[PBE] Sc4InN5 (R-3m), +0.8% biaxial strain in the (0001) plane: V/N = 12.0 A^3/atom
[SevenNet-0 (machine-learned potential)] YAl3 (Fm-3m): V/N = 19.1 A^3/atom
[SevenNet-0 (machine-learned potential)] As3 Co2 Ni2 P1 (Pmm2), under an applied pressure of 20 GPa (remark: doubtful: it relaxed to a cell whose proportions differ from the given one's by over 8%): V/N = 12.3 A^3/atom
[LDA] bridgmanite (MgSiO3) (Pnma): V/N = 8.0 A^3/atom; vs experimental value: volume = 8.12 Å³/atom (diffraction)
[PBE] N3 Sc2 Y1 (Immm), under an applied pressure of 6 GPa: V/N = 12.2 A^3/atom
[Buckingham (force field)] anatase TiO2: V/N = 11.3 A^3/atom; vs experimental value: volume = 11.36 Å³/atom (diffraction)
[PET-OMAD-S (machine-learned potential)] Sn3N4 (P63): V/N = 16.6 A^3/atom
[PBEsol] chalcopyrite ZnSiAs2 (I-42d): V/N = 21.3 A^3/atom
[EAM (force field)] W2Mo (Fmmm), +0.75% uniaxial strain along [010]: V/N = 15.9 A^3/atom
[PBE] Ir1 Pt2 (Immm), (001) biaxial strain, ε = +1%: V/N = 15.4 A^3/atom
[PET-OMAD-S (machine-learned potential)] P4 Tl1 Y3 Zn1 (P-43m): V/N = 29.0 A^3/atom
[PBE] GaAlN2 (P3m1): V/N = 11.2 A^3/atom
[SevenNet-l3i5 (machine-learned potential)] Ta2TiCo9 (P-3m1), +1.2% uniaxial strain along [0001]: V/N = 12.1 A^3/atom
[PBE] cubic perovskite SrNbO3 (Pm-3m), (001) biaxial strain, ε = +2.4%: V/N = 13.9 A^3/atom; vs experimental value: unstrained SrNbO3 (Pnma): volume = 13.07 Å³/atom (diffraction)
[PBE] IrPtGe2 (Pmc21): V/N = 16.3 A^3/atom
[PBE] B2 C2 Cd3 Sn3 (P-6m2): V/N = 18.2 A^3/atom